First-principles data

| formula | space group | functional | result | measured |
|---|---|---|---|---|
| orthorhombic antimony triselenide | - | vdW-DF-cx | lattice parameter a 11.736 angstrom; lattice parameter b 3.994 angstrom; c 11.387 angstrom | a = 11.68, b = 3.98, c = 11.58 Å (diffraction, on the paper's own axes) |
| Ti5Ge3 | P6_3/mcm | B3LYP | spin contribution to the Ti magnetic moment 0.00 μB | - |
| SbSBr (antimony sulfobromide) | Pnma | PBE0 | lattice parameter a 8.541 angstrom; lattice parameter b 3.960 angstrom; c 10.506 angstrom | a = 8.2, b = 3.95, c = 9.7 Å (diffraction, on the paper's own axes) |
| PbTaSe2 | P-6m2 | r²SCANh | lattice parameter a 3.456 angstrom; c 9.402 angstrom | a = 3.44, c = 9.35 Å (diffraction) |